Simulation summary

1. TaVC2 (P-6m2, hexagonal): LDA (remark: doubtful) average Fermi velocity 4.080 10⁵ m/s
2. MnS (P63/mmc, hexagonal), applied [1-100]–[0001] shear of +2.25%: PBE Fermi-level density of states 0.022 states/eV per atom, highest spin magnetic moment among all atomic sites 3.882 μB, elastic strain energy 0.822 meV/atom, σ_shear 0.727 GPa [observed: unstrained MnS (Fm-3m): ordered moment = 4.54 μB (powder, for Mn, 4.2 K, neutron diffraction)]
3. galena (PbS) (Fm-3m, cubic): PET-OMat-S (machine-learned potential) V/N 27.0 Å³ per atom [observed: volume = 25.98 Å³/atom (200 K, diffraction)]
4. Th2S3-type Ti2O3, +3% biaxial strain parallel to (001), zero out-of-plane strain: PBE elastic strain energy 26.52 meV/atom, mean in-plane normal stress in the tension-positive convention 14.74 GPa
5. ZrCu (Pm-3m, cubic): LAK V/N 18.2 Å³ per atom
6. CoFe (P-3m1, trigonal), (10-10) in-plane biaxial strain of -1%: MACE-MPA-0 (machine-learned potential) V/N 11.7 Å³ per atom [observed: unstrained CoFe (Pm-3m): volume = 11.66 Å³/atom (diffraction)]
7. CdZn3Se3Te (Pmm2, orthorhombic), applied [010]–[100] shear of +5.4%: PBE directionally averaged hole effective mass (harmonic mean) 0.171 m₀, elastic strain energy 3.417 meV/atom, σ_shear 0.760 GPa
8. ZrSnS2Se2 (C2, monoclinic), -3% uniaxial deformation along [010]: PBE elastic strain energy 0.761 meV/atom, applied uniaxial stress (σ > 0 for tension) -0.244 GPa